Simulation summary

Within r2SCAN, rock-salt NbC (#225) is found to have a density of states within about 0.4 eV of the Fermi energy of 0.353 states/eV per atom, an isotropically averaged Drude plasma energy of 7.649 eV and a direction-averaged ρλ of 7.176 10⁻¹⁶ Ω m². rock-salt NaBr (Fm-3m) was studied in PBEsol, where its GH equals 12.20 GPa, its modulus of elasticity (Hill average) equals 30.81 GPa, its C11 equals 45.97 GPa, its C12 equals 9.54 GPa and its C44 equals 9.28 GPa. Experiment gives it a shear modulus of 11.4 GPa, a Young's modulus of 28 GPa (cubic, polycrystal, 293 K), a C11 of 38.7 GPa (rock-salt, single crystal, 293 K), a C12 of 10.13 GPa (NaCl type, single crystal, 298 K, adiabatic) and a C44 of 9.98 GPa (300 K).